Calculated properties

Al2Cs2SSe3 in Pm, No. 6 was studied in r2SCAN meta-GGA (remark: doubtful), where its reciprocal of the direction-averaged inverse hole effective mass equals 3.036 m0.
BGa2InP4 in Pm, No. 6 was studied in MACE-MPA-0 (machine-learned potential) (remark: without LO-TO splitting), where its highest optical phonon frequency at Γ equals 511 1/cm.
SnI2 in P3m1 (on the lattice of PbI2) was studied in HSE06 hybrid DFT, where its calculated band gap E_g equals 2.42 eV. As measured, SnI2 (C2/m) has an optical gap of 2.57 eV (the direct exciton band, at 13 K, by polarised reflectivity, on a single crystal).
Within MACE-MPA-0 (machine-learned potential), In4Sb3Bi in P-43m (+4.5% biaxial strain in the (001) plane) (remark: without LO-TO splitting) is found to have a highest optical phonon frequency at Γ of 159 1/cm.
Ag2InAlS2Se2 in P1 was studied in r²SCAN50, where its calculated min. direct gap equals 4.605 eV.
Within HSE06 hybrid DFT, Ba2Bi2O2S3 in C2/m, No. 12 is found to have a calculated band gap E_g of 2.26 eV.
Within MS1, Al2GaInSb4 in Pmm2, No. 25 is found to have a mean atomic volume of 30.8 Å3/atom.
InP in P42/mnm, No. 136 was studied in GGA-PBEsol (remark: without LO-TO splitting), where its highest optical phonon frequency at Γ equals 341 1/cm. Experiment gives InP (zinc blende, F-43m) a highest zone-centre phonon of 302 cm⁻¹ (confocal micro-Raman).
SrTiPt2In in I-4m2 was studied in GGA-PBEsol, where its enthalpy of formation equals -0.68 eV per atom.
Cl6CsGeSb in P312, No. 149 was studied in HSE06 hybrid DFT, where its calculated min. direct gap equals 3.951 eV.
Within GGA-PBEsol, BiBr6Li2Na in R-3, No. 148 is found to have a bulk modulus B_0 of 14 GPa.
Within r²SCAN+SOC, Ir2ZnGe in P4/mmm is found to have an enthalpy of formation of -0.15 eV per atom.
Within r2SCAN meta-GGA, InPt2Sc in Cmcm, No. 63 is found to have a mean density of states in a window of roughly ±0.2 eV centred on E_F of 0.453 states/eV per atom.
Within vdW-DF2, Zr2PtH2 in I4/mmm is found to have an enthalpy of formation of -0.69 eV per atom.
Within MS2, Al2ScZn in F-43m, No. 216 (remark: doubtful) is found to have a mean Fermi speed of 6.426 10⁵ m/s.
Hf2NSc in P63/mmc, No. 194 was studied in r2SCAN meta-GGA (remark: without LO-TO splitting), where its highest optical phonon frequency at Γ equals 477 1/cm.
F4Rb2V in I4/mmm, No. 139 ((001) plane strained biaxially by -1%) was studied in PBEsol+SOC, where its largest on-site spin moment equals 2.619 μ_B and its maximum absolute m_orb over all atomic sites equals 0.040 μ_B.
AlIn3S2Si2 in C2, No. 5 was studied in r2SCAN meta-GGA, where its total (electronic + ionic) dielectric constant equals 14.1.
C4InScZr2 in Cmmm, No. 65 (in the ScInZr2N4 lattice) was studied in r2SCAN meta-GGA, where its nearest-neighbor distance averaged over all atoms equals 2.262 Å and its ⟨d_NN⟩ (C site, 6-fold coordination) equals 2.294 Å.
Within HSE06 hybrid DFT, KGaSnSeS3 in P1 (on the lattice of KGaGeSeS3) (remark: without LO-TO splitting) is found to have a highest optical phonon frequency at Γ of 376 1/cm.
AsBBaS4 in C2/m, No. 12 was studied in GGA-PBEsol (remark: without LO-TO splitting), where its highest optical phonon frequency at Γ equals 940 1/cm.
Ag5Cd in P4/mmm, No. 123 was studied in GGA-PBEsol, where its room-temperature resistivity equals 2.7 μΩ·cm.
Within HSE06 hybrid DFT, VCrW in Fmm2 is found to have a calculated band gap E_g of 0.00 eV.
CMgScSnTi in Pmmm, No. 47 was studied in GGA-PBEsol, where its mean atomic volume equals 16.5 Å3/atom.
Within r2SCAN meta-GGA, CdIrRhTi in I-4m2, No. 119 (in the TiIrRhIn lattice) is found to have a nearest-neighbor distance averaged over all atoms of 2.741 Å and a ⟨d_NN⟩ (Cd site, 12-fold coordination) of 2.822 Å.
TiAuAl in F-43m was studied in PET-MAD-S 1.6 (machine-learned potential), where its lowest optical-branch frequency at the BZ center (negative for an imaginary mode) equals 214.3 1/cm, its average κ_L at room temperature equals 16.76 W/(m·K) and its isotropic average of the lattice thermal conductivity tensor at room temperature in the absence of isotopic disorder equals 16.92 W/(m·K).
Within HSE06 hybrid DFT, ordered MgTe0.5S0.5 in Cm, No. 8 is found to have a mean atomic volume of 27.7 Å3/atom.
AgNaSe in F-43m, No. 216 was studied in GGA-PBEsol, where its modulus of rigidity (Hill average) equals 18.25 GPa, its E_VRH equals 48.25 GPa, its elastic stiffness coefficient c11 equals 67.46 GPa, its elastic stiffness coefficient c12 equals 34.03 GPa, its elastic stiffness coefficient c44 equals 19.35 GPa and its Poisson's ratio from the Hill-averaged bulk and shear moduli equals 0.322.
ordered AlAs0.75Sb0.25 in Pmm2, No. 25 (at 1.5 GPa) was studied in GGA-PBEsol, where its calculated band gap E_g equals 0.70 eV.
As2B4BiN in I-4, No. 82 was studied in r2SCAN meta-GGA, where its lowest optical-branch frequency at the BZ center (negative for an imaginary mode) equals 162.0 1/cm.
LaAgOS in Cmme was studied in MS0, where its mean atomic volume equals 19.7 Å3/atom. As measured, LaAgOS (P4/nmm) has a volume of 18.74 Å³/atom (diffraction).
Within HSE12s, MoPd3 in P63/mmc, No. 194 is found to have a bulk modulus B_0 of 230 GPa.